Calculated properties

| Crystal | Space group | Functional | Remark | Result | measured |
|---|---|---|---|---|---|
| phenacite (beryllium silicate) | - | SCAN | - | volume 8.8 Å³ per atom | volume = 8.82 Å³/atom (diffraction) |
| orthorhombic Ba2GdInSe5 | Cmc2_1 | rVV10 | in its own antiferromagnetic order | magnetic moment 0.00 μB per atom | - |
| rhombohedral PtTe | R-3m | r²SCAN+rVV10 | - | lattice constant a 3.964 Å; lattice constant c 20.212 Å | a = 3.953, c = 19.794 Å (single crystal, 200 K, single-crystal X-ray diffraction) |
| zinc-blende copper(I) chloride | - | rVV10 | - | lattice constant a 5.433 Å | a = 5.416 Å (sphalerite, 298 K) |
| CsCl-type FeTi | - | BEEF-vdW | - | formation energy -0.38 eV per atom | formation enthalpy = -45 kJ/mol (298 K, solution calorimetry in liquid Al) |
| zinc-blende GaAs | F-43m | BLYP | - | bulk modulus 50 GPa | bulk modulus = 75.5 GPa (300 K, adiabatic) |
| NaCl-type lithium hydride | - | RPBE | - | isotropic shear modulus 39.2 GPa; isotropic Young's modulus 84.8 GPa; isotropic Poisson's ratio 0.0828; elastic constant C11 74.1 GPa; elastic constant C12 13.7 GPa; elastic constant C13 13.7 GPa | shear modulus = 36.5 GPa (polycrystal, 298 K, 7Li isotope, Voigt average of single-crystal constants, ultrasound), Young's modulus = 77.6 GPa (polycrystal, 298 K, 7Li isotope, ultrasound), Poisson's ratio = 0.086 (polycrystal, 298 K, 6Li isotope, ultrasound), C11 = 67.5 GPa (NaCl type, single crystal, 298 K, 7Li isotope, ultrasonic), C12 = 15.4 GPa (single crystal, 298 K, 7Li isotope, adiabatic) |
| tetragonal dysprosium vanadate | I4_1/amd | HSEsol | 4f levels left out | calculated least direct gap 4.58 eV | band gap = 3.72 eV (powder, diffuse reflectance) |
| γ-tungsten trioxide | - | BEEF-vdW | - | volume 14.2 Å³ per atom | volume = 13.22 Å³/atom (diffraction) |
| tetragonal palladium sulfide | - | vdW-DF3-opt2 | - | formation energy -0.43 eV per atom | formation enthalpy = -75 kJ/mol, or -0.389 eV/atom |
| orthorhombic silver chromate | - | revTPSS | - | calculated band gap 1.24 eV | band gap = 1.82 eV (orthorhombic, powder, UV-vis diffuse reflectance) |
| Cs4Ge(P2Se6)2 | Pca21 | rVV10 | - | formation energy -0.55 eV per atom | - |
| cubic C6Cr23 | Fm-3m | revPBE | - | volume 10.2 Å³ per atom | volume = 10.41 Å³/atom (diffraction) |
| TiBr4 | Pa-3 | DFT (r2SCAN) | - | formation energy -1.37 eV per atom | formation enthalpy = -616.7 kJ/mol (298 K) |
| tetragonal ytterbium phosphate | I4_1/amd | r²SCAN+D4 | - | lattice constant a 6.804 Å; lattice constant c 5.957 Å | a = 6.824, c = 5.98 Å (zircon) |
| tetragonal Ba2Cl2Cu3O4 | I4/mmm | B3LYP | - | volume 20.5 Å³ per atom | volume = 19.10 Å³/atom (diffraction) |